{"compound": "tetragonal LiSr₂NTe", "space_group": "P4/mmm, #123", "system": "with the lattice vectors of LiCa₂NTe", "method": "optB86b-vdW", "density of states within about 0.2 eV of the Fermi level [states/eV per atom]": 0.159}
{"compound": "cubic RhPtAs", "space_group": "F4̄3m, #216", "method": "AM05", "density of states within about 0.2 eV of the Fermi level [states/eV per atom]": 0.756, "mean Fermi velocity [10⁵ m/s]": 3.162, "elastic constant C11 [GPa]": 197.9, "elastic constant C12 [GPa]": 217.4, "elastic constant C44 [GPa]": 56.74}
{"compound": "trigonal NiAuPb₂", "space_group": "P3̄m1, #164", "method": "HSE06 hybrid DFT", "density of states within about 0.2 eV of the Fermi level [states/eV per atom]": 0.464, "mean Fermi velocity [10⁵ m/s]": 8.597}
{"compound": "hexagonal CeCuGe", "space_group": "P6₃/mmc, #194", "system": "(0001) biaxial strain, ε = -0.8%", "method": "r²SCAN-L", "density of states within about 0.2 eV of the Fermi level [states/eV per atom]": 0.913, "spin polarisation near the Fermi level [%]": 84.55, "largest spin moment on one atom [μB]": 0.875, "lab value": "unstrained CeCuGe (P63/mmc): ordered moment = 1.11 μB (for Ce, 1.5 K, neutron powder diffraction)"}
{"compound": "Mo2Ru4CuAl", "space_group": "R-3m", "method": "HSE06 hybrid DFT", "density of states within about 0.2 eV of the Fermi level [states/eV per atom]": 0.105}
{"compound": "cubic VPd₃Se₄", "space_group": "P4̄3m, #215", "method": "WC", "density of states within about 0.2 eV of the Fermi level [states/eV per atom]": 1.081}
{"compound": "rhombohedral Ga₃AsSe₃Te₃", "space_group": "R3m, #160", "method": "rVV10", "density of states within about 0.2 eV of the Fermi level [states/eV per atom]": 0.329}
{"compound": "orthorhombic W₂Nb", "space_group": "Cmmm, #65", "system": "with the lattice vectors of W₂Re", "method": "BLYP", "density of states within about 0.2 eV of the Fermi level [states/eV per atom]": 0.435}
{"compound": "HfNbTi2N2", "space_group": "Pm", "system": "on the lattice of HfZrTi2N2", "method": "DFT (PBEsol)", "density of states within about 0.2 eV of the Fermi level [states/eV per atom]": 0.479, "Drude plasma energy (mean over directions) [eV]": 3.370, "resistivity times mean free path, ρλ (mean over directions) [10⁻¹⁶ Ω m²]": 16.42}
{"compound": "rhombohedral ZnGeAs₂ (zinc germanium arsenide)", "space_group": "R3m, #160", "method": "DFT-LDA", "density of states within about 0.2 eV of the Fermi level [states/eV per atom]": 0.168, "mean Fermi velocity [10⁵ m/s]": 4.735}
{"compound": "trigonal Y₃AsTe₂", "space_group": "P3̄m1, #164", "system": "(0001) biaxial strain, ε = +1.5%", "method": "DFT (PBEsol)", "density of states within about 0.2 eV of the Fermi level [states/eV per atom]": 0.451, "energy relative to the unstrained cell [meV/atom]": 3.526, "mean in-plane stress, positive in tension [GPa]": 1.355}
{"compound": "orthorhombic Zr₂NbN₃", "space_group": "Immm, #71", "method": "HISS", "density of states within about 0.2 eV of the Fermi level [states/eV per atom]": 0.256}
{"compound": "hexagonal MoN (molybdenum mononitride)", "space_group": "P6₃/mmc, #194", "method": "HSE06 hybrid DFT", "density of states within about 0.2 eV of the Fermi level [states/eV per atom]": 0.276}
{"compound": "cubic Ba₂ScZrO₆", "space_group": "Fm3̄m, #225", "method": "HSE06 hybrid DFT", "density of states within about 0.2 eV of the Fermi level [states/eV per atom]": 0.512}
{"compound": "orthorhombic TaMoIr₂", "space_group": "Cmmm, #65", "method": "MS-B86bl", "density of states within about 0.2 eV of the Fermi level [states/eV per atom]": 0.728, "mean Fermi velocity [10⁵ m/s]": 5.423}
{"compound": "tetragonal LaAuZnGa₂", "space_group": "I4̄m2, #119", "method": "PBEsol+SOC", "density of states within about 0.2 eV of the Fermi level [states/eV per atom]": 0.382}
{"compound": "A15 Nb₃In", "system": "(110) biaxial strain, ε_∥ = +1%, ε_⊥ = 0", "method": "HSE06 hybrid DFT", "density of states within about 0.2 eV of the Fermi level [states/eV per atom]": 1.251, "energy relative to the unstrained cell [meV/atom]": 3.451, "mean in-plane stress, positive in tension [GPa]": 2.986}
{"compound": "1T-palladium ditelluride", "method": "DFT (PBEsol)", "density of states within about 0.2 eV of the Fermi level [states/eV per atom]": 0.486, "mean Fermi velocity [10⁵ m/s]": 6.676}
{"compound": "HfMoC2", "space_group": "R3m", "method": "BLYP", "density of states within about 0.2 eV of the Fermi level [states/eV per atom]": 0.064}
{"compound": "Cu2SnS3", "space_group": "Imm2", "system": "+2% biaxial strain in the (001) plane", "method": "r²SCAN-L", "density of states within about 0.2 eV of the Fermi level [states/eV per atom]": 0.067}
{"compound": "trigonal CoPt₂Si₆", "space_group": "P3̄m1, #164", "method": "DFT (PBEsol)", "density of states within about 0.2 eV of the Fermi level [states/eV per atom]": 0.181}
{"compound": "tetragonal PbO₂ (lead dioxide)", "space_group": "I4₁/amd, #141", "method": "WC", "density of states within about 0.2 eV of the Fermi level [states/eV per atom]": 0.519}
{"compound": "fcc palladium", "system": "under uniaxial strain of +3.6% in the [110] direction, other dimensions fixed", "method": "DFT (PBEsol)", "density of states within about 0.2 eV of the Fermi level [states/eV per atom]": 2.244, "mean Fermi velocity [10⁵ m/s]": 2.902, "Drude plasma energy (mean over directions) [eV]": 7.278, "resistivity times mean free path, ρλ (mean over directions) [10⁻¹⁶ Ω m²]": 4.203, "energy relative to the unstrained cell [meV/atom]": 15.06, "uniaxial stress, positive in tension [GPa]": 8.516, "lab value": "unstrained Pd (Fm-3m): plasma energy = 5.67 eV (from infrared Drude fit, optical)"}
{"compound": "CdGePAs", "space_group": "R3m", "method": "r²SCAN+SOC", "density of states within about 0.2 eV of the Fermi level [states/eV per atom]": 0.150, "mean Fermi velocity [10⁵ m/s]": 3.447}
{"compound": "ZnGa3Si4", "space_group": "Imm2", "method": "DFT (PBEsol)", "density of states within about 0.2 eV of the Fermi level [states/eV per atom]": 0.390}
{"compound": "orthorhombic Ca₂P", "space_group": "Pnnm, #58", "system": "with the lattice vectors of Sr₂P", "method": "r2SCAN meta-GGA", "density of states within about 0.2 eV of the Fermi level [states/eV per atom]": 0.788}
{"compound": "tetragonal Lu₂RuAgC", "space_group": "P4/mmm, #123", "system": "with the lattice vectors of La₂RuAgC", "method": "r2SCAN meta-GGA", "density of states within about 0.2 eV of the Fermi level [states/eV per atom]": 0.493, "Drude plasma energy (mean over directions) [eV]": 4.120, "Drude plasma energy (in the basal plane) [eV]": 3.316, "Drude plasma energy (along c) [eV]": 5.379, "resistivity times mean free path, ρλ (mean over directions) [10⁻¹⁶ Ω m²]": 16.33, "resistivity times mean free path, ρλ (in the basal plane) [10⁻¹⁶ Ω m²]": 22.64}
{"compound": "2H-gold", "method": "WC+SOC", "density of states within about 0.2 eV of the Fermi level [states/eV per atom]": 0.323, "mean Fermi velocity [10⁵ m/s]": 11.81}
{"compound": "rhombohedral AuVS₂", "space_group": "R3̄m, #166", "method": "TASK", "density of states within about 0.2 eV of the Fermi level [states/eV per atom]": 0.413, "mean Fermi velocity [10⁵ m/s]": 3.949}
{"compound": "Y6SnSiC2", "space_group": "Fm-3m", "method": "DFT (PBEsol)", "density of states within about 0.2 eV of the Fermi level [states/eV per atom]": 0.401, "shear modulus (Hill average) [GPa]": 67.99, "Young's modulus (Hill average) [GPa]": 162.9, "elastic constant C11 [GPa]": 203.0, "elastic constant C12 [GPa]": 33.33, "elastic constant C44 [GPa]": 58.59}
{"compound": "MoIr3", "space_group": "P63/mmc", "system": "+2.4% biaxial strain in the (11-20) plane", "method": "OFR2", "density of states within about 0.2 eV of the Fermi level [states/eV per atom]": 0.644, "energy relative to the unstrained cell [meV/atom]": 36.04, "mean in-plane stress, positive in tension [GPa]": 16.51}
{"compound": "hexagonal RhRu₃", "space_group": "P6₃/mmc, #194", "method": "r2SCAN meta-GGA", "remark": "doubtful", "density of states within about 0.2 eV of the Fermi level [states/eV per atom]": 0.919}